C2H8N4O3 (P21/c): calculated and measured properties

Volume. Calculations give 8.468 Å³/atom with PET-OMat-S+D3(BJ) (machine-learned potential), 8.414 Å³/atom with HSE06+D3(BJ), 8.334 Å³/atom with r²SCAN+D3(BJ), 8.23 Å³/atom with r²SCAN+rVV10, 8.497 Å³/atom with rVV10 and 8.362 Å³/atom with r²SCAN+D4. In the lab it is 8.65 Å³/atom (293 K, diffraction).